Simulation summary

[HSE06@PBE] antifluorite dilithium telluride, at 6 GPa: calculated direct gap E_g,dir = 4.778 eV
[HSE06+D3(BJ)] monoclinic MgO6Si2Zn (#15), +2.25% shear strain between [100] and [010] (remark: doubtful: the cell may not be fully relaxed): calculated direct gap E_g,dir = 6.171 eV
[PBE] monoclinic zinc silicon nitride (#14), -1.5% biaxial strain in the (001) plane, other dimensions held: calculated direct gap E_g,dir = 3.333 eV
[LDA] tetragonal zinc monoxide (#136): calculated direct gap E_g,dir = 0.769 eV [experiment: ZnO (P63mc): band gap 3.37 eV (powder, 10 K, photoluminescence)]
[r2SCAN] GaInS2, nanosheet, +1.5% biaxial strain in its plane: calculated direct gap E_g,dir = 2.139 eV
[PBEsol] 2H-SiC (P63mc), started as wurtzite: calculated direct gap E_g,dir = 3.848 eV [experiment: SiC (3C, F-43m): smallest direct gap 6.0 eV (298 K)]
[PBEsol] Al4P2AsSb (Pmm2), at 1.5 GPa: calculated direct gap E_g,dir = 0.610 eV
[HSE06] monoclinic ditantalum pentoxide (#8), +4.5% shear strain between [100] and [010]: calculated direct gap E_g,dir = 4.632 eV [experiment: unstrained Ta2O5 (Amm2): band gap 4.0 eV (powder, diffuse reflectance)]
[GW (G₀W₀@PBE)] rhombohedral H2MoO6Zr (#148): calculated direct gap E_g,dir = 2.768 eV
[HSE06] tetragonal strontium titanium trioxide (#99): calculated direct gap E_g,dir = 3.764 eV [experiment: SrTiO3 (Pm-3m): smallest direct gap 3.74 eV (photoelectrolysis quantum efficiency)]
[HSE06] Mg3ZnF8 (C2/m): calculated direct gap E_g,dir = 8.284 eV
[PBEsol+D3] trigonal Ga4S3Se (#156), +0.5% biaxial strain in the (0001) plane: calculated direct gap E_g,dir = 1.218 eV
[HSE06@PBE] trigonal Al2LuO6Y (#164), +3.6% uniaxial strain along [0001]: calculated direct gap E_g,dir = 5.730 eV
[PBE0@PBE] monoclinic SSeSr (#9): calculated direct gap E_g,dir = 2.518 eV
[B3LYP] rhombohedral CCuNO (#160): calculated direct gap E_g,dir = 4.326 eV
[r2SCAN] rhombohedral cadmium metastannate (#155): calculated direct gap E_g,dir = 1.216 eV [experiment: CdSnO3 (Pnma): band gap 3.0 eV (powder)]
[HSE06@PBE] rhombohedral sodium lutetium sulfide (#166): calculated direct gap E_g,dir = 4.405 eV
[r2SCAN] trigonal zirconium(IV) oxide (#152): calculated direct gap E_g,dir = 5.157 eV [experiment: ZrO2 (monoclinic, P21/c): smallest direct gap 5.3 eV (electron energy loss spectroscopy)]
[GW (G₀W₀@PBE)] TiSiC2 (P63mc): calculated direct gap E_g,dir = 1.716 eV
[GW (G₀W₀@PBEsol)] tetragonal AlGa2P3 (#119), on the lattice of Ga2AlAs3: calculated direct gap E_g,dir = 1.990 eV
[HSEsol] InSc2AlN4 (P-4m2): calculated direct gap E_g,dir = 2.819 eV
[GW (G₀W₀@PBE)] trigonal C3Si2Sn (#156): calculated direct gap E_g,dir = 2.356 eV
[GW (G₀W₀@LDA)] antifluorite diberyllium carbide, +2.4% biaxial strain in the (110) plane: calculated direct gap E_g,dir = 4.876 eV
[HSE06] rutile-type silicon(IV) oxide: calculated direct gap E_g,dir = 7.238 eV [experiment: optical gap 8.75 eV (single crystal, 290 K, optical absorption threshold)]